Computed values

## TlTaBr6 (space group F-43m)
hybrid DFT (HSE06) results
theoretical electronic band gap: 2.6 eV

## WCaBa₂O₆ (space group Fm3̄m)
an optimally tuned hybrid with spin-orbit coupling results
theoretical electronic band gap: 4.8 eV
measured: WCaBa2O6 (I4/m): optical gap 3.6 eV (at room temperature, from the onset of optical absorption)

## rhombohedral Cr2S3 (space group R-3)
hybrid DFT (HSE06) results
theoretical electronic band gap: 1.3 eV
measured: band gap 0.98 eV (powder, UV-Vis absorption)

## CdYLiTe₃ (space group R3m)
r²SCAN+rVV10 results
theoretical electronic band gap: 1.3 eV

## AlLiH₄ (space group C222₁)
hybrid DFT (HSE06) results
theoretical electronic band gap: 6.5 eV

## Sc₅Lu₆TlO₁₈ (space group Pm)
hybrid DFT (HSE06) results
theoretical electronic band gap: 3.9 eV

## SrIBr (space group P6̄2m)
hybrid DFT (HSE06) results
theoretical electronic band gap: 4.6 eV
measured: SrIBr (Pnma): optical gap 5.7 eV (78 K)

## Hf₂BiNaO₆ (space group Imm2)
hybrid DFT (HSE06) results
theoretical electronic band gap: 4.3 eV

## NbLa₂KO₆ (space group C2/m)
hybrid DFT (HSE06) results
theoretical electronic band gap: 5.3 eV

## Ba(CN)2 (space group Pnma)
hybrid DFT (HSE06) results
theoretical electronic band gap: 6.5 eV

## Li3Y2AsP2 (space group R-3m)
r²SCAN+rVV10 results
theoretical electronic band gap: 0.1 eV

## pyrite-type PdAs₂
DFT (PBE) results
theoretical electronic band gap: 0.0 eV

## Cs2PbBrF5 (space group Cm)
hybrid DFT (HSE06) results
theoretical electronic band gap: 4.0 eV

## InMo3Te3 (space group P63/m)
hybrid DFT (HSE06) results
theoretical electronic band gap: 0.0 eV
measured: band gap 0 eV (a metal, no gap)

## ZrBi₂S₄ (space group R3̄m)
hybrid DFT (HSE06) results
theoretical electronic band gap: 0.0 eV

## MgLi₂Cl₄ (space group Imma)
hybrid DFT (HSE06) results
theoretical electronic band gap: 6.8 eV

## BeAl2S4 (space group I-4)
hybrid DFT (HSE06) results
theoretical electronic band gap: 3.9 eV

## TaCsCl₆ (space group C2/c)
DD-r²SCANH with spin-orbit coupling results
theoretical electronic band gap: 5.3 eV

## ScLiSe₂ (space group Imma)
hybrid DFT (HSE06) results
theoretical electronic band gap: 1.2 eV

## CuAlTe2 (space group I-42d)
HSE06 with spin-orbit coupling results
theoretical electronic band gap: 2.1 eV
measured: band gap 2.06 eV (approximate)

## BaV(PO4)2 (space group C2/m)
r²SCAN+rVV10 results
theoretical electronic band gap: 0.9 eV

## WCa₂SrO₆ (space group R3)
hybrid DFT (HSE06) results
theoretical electronic band gap: 4.8 eV

## CuRb₃C₄ (space group P6₃/mmc)
DD-r²SCANH with spin-orbit coupling results
theoretical electronic band gap: 5.2 eV

## HgLuNaF₆ (space group P1̄)
PBE0 results
theoretical electronic band gap: 6.0 eV

## Cs₂HBr (space group Pmma)
hybrid DFT (HSE06) results
theoretical electronic band gap: 4.2 eV

## Pb₃I₅Cl (space group P1̄)
DFT (PBE) results
theoretical electronic band gap: 2.5 eV

## PrTlTe₂ (space group R3̄m)
hybrid DFT (HSE06) results
remark: 4f levels left out
theoretical electronic band gap: 1.0 eV

## ordered Zr₀.₅Ti₀.₅O₂ (space group I4̄2m), no spin
DFT (r2SCAN) results
theoretical electronic band gap: 2.6 eV
measured: Zr0.5Ti0.5O2 (alloy, Pbcn): band gap 3.65 eV (diffuse reflectance at room temperature)

## CrKBr₃ (space group Pnma)
r²SCAN+rVV10 results
theoretical electronic band gap: 0.0 eV

## ZrBaSe₃ (space group P1̄)
hybrid DFT (HSE06) results
theoretical electronic band gap: 2.6 eV

## In₂AgLiSe₄ (space group I4̄)
hybrid DFT (HSE06) results
theoretical electronic band gap: 1.8 eV

## NbTi₂Br₆ (space group P1̄)
r²SCAN+rVV10 results
theoretical electronic band gap: 0.5 eV